Computed values

Cs3Sb (P63/mmc) | PBE | formation energy -0.37 eV per atom
Cu2KTe2 (I4/mmm) | r²SCAN+rVV10 | volume 25.1 Å³ per atom
TlOs(SO4)2 (C2/m) | r²SCAN | volume 14.5 Å³ per atom
SrHCl (P4/nmm) | DD-r²SCANH with spin-orbit coupling | excess of the least direct gap over the band gap by DD-r2SCANH 0.00 eV
TaI3Br (Cm) | evGW0 | calculated band gap 1.87 eV
PdLuSi (Pnma) | PBE | calculated band gap 0.00 eV
Bi3La3CaTe (P4/mmm) | r²SCAN | formation energy -1.44 eV per atom
Cs3CuF5 (P4/mbm) | r²SCAN (remark: the magnetic order is undecided) | largest atomic moment 0.75 μB | magnetisation 0.06 T | lead of parallel spins over the best other order 0.0 meV per magnetic atom
BeCsF3 (Pnma) | HSE06 | calculated least direct gap 8.98 eV
RbSb2O3Br (R3m) | r²SCAN+rVV10 | density 4.47 g/cm³ | energy above competing phases 34 meV/atom | cohesive energy 3.92 eV/atom
SiO2 (I-42d) | HSE06 | calculated band gap 7.42 eV [experimental value: SiO2 (amorphous): band gap 8.9 eV (approximate)]
AgCsO2 (Cmcm) | r²SCAN | formation energy -0.75 eV per atom
rhombohedral ZrPbO3 (R3c) | vdW-DF-cx | density 8.09 g/cm³ | energy above competing phases 10 meV/atom [experimental value: ZrPbO3 (Pbam): density 8.3 g/cm³]
OsFeZr4B4 (Pmm2) | PBE | volume 13.0 Å³ per atom
CrMnBe4 (F-43m) | r²SCAN | largest atomic moment 2.69 μB | magnetisation 0.17 T | size of the spin polarisation at Fermi level 46 %
Ni2CdO3 (P-3m1) | r²SCAN+U | largest atomic moment 1.68 μB | magnetisation 0.00 T | lead of parallel spins over the best other order -75 meV per magnetic atom
BeLiSbO3 (P-1) | r²SCAN | calculated band gap 3.27 eV
RhO2H (Pnnm), NSP calculation | r²SCAN | formation energy -1.02 eV per atom
LiAu2I3 (C2/m) | r²SCAN+rVV10 | shear modulus 5 GPa | Young's modulus 14 GPa
PdFr2Br4 (I4/mmm) | r²SCAN+rVV10 | calculated least direct gap 1.71 eV
Ir4YLa (R-3m) | r²SCAN | formation energy -0.80 eV per atom
Zn19Sr41 (P2/m) | r²SCAN | density 3.32 g/cm³ | energy above competing phases 31 meV/atom | cohesive energy 1.79 eV/atom | states at Fermi level 0.98 per eV per atom
CsAu (F-43m) | the learned potential PET-MAD, at its own relaxed structure and not DFT's | volume in a learned potential, at its own relaxed structure 65.47 Å³ per atom | formation energy in a learned potential, at its own relaxed structures -0.124 eV per atom | energy above rivals in a learned potential, at its own relaxed structures 221 meV per atom [experimental value: CsAu (Pm-3m): volume 38.71 Å³/atom (diffraction)]
Na2AgCl3 (P-3m1) | r²SCAN+rVV10 | volume 21.3 Å³ per atom
1T-CrTe2 (P-3m1) | r²SCAN+rVV10 | volume 26.0 Å³ per atom
WBiBaKO6 (F-43m) | r²SCAN | formation energy -2.28 eV per atom
LiFeN (Pmma) | r²SCAN | net magnetic moment 0.00 μB per atom
AlLiS2 (R-3m) | HSE06 | calculated least direct gap 4.10 eV | density 2.58 g/cm³ | energy above competing phases 68 meV/atom
In5Ni3Cs2 (R-3m) | r²SCAN | net magnetic moment 0.00 μB per atom
Cr3VSe2S4 (Imm2) | r²SCAN | density 4.23 g/cm³ | energy above competing phases 56 meV/atom | cohesive energy 4.17 eV/atom
LaFe3(BO3)4 (R32) | r²SCAN | density 4.38 g/cm³ | energy above competing phases 37 meV/atom | cohesive energy 6.25 eV/atom
B2 RhLu | PBE | density 12.15 g/cm³ | energy above competing phases -138 meV/atom | cohesive energy 5.88 eV/atom | states at Fermi level 0.39 per eV per atom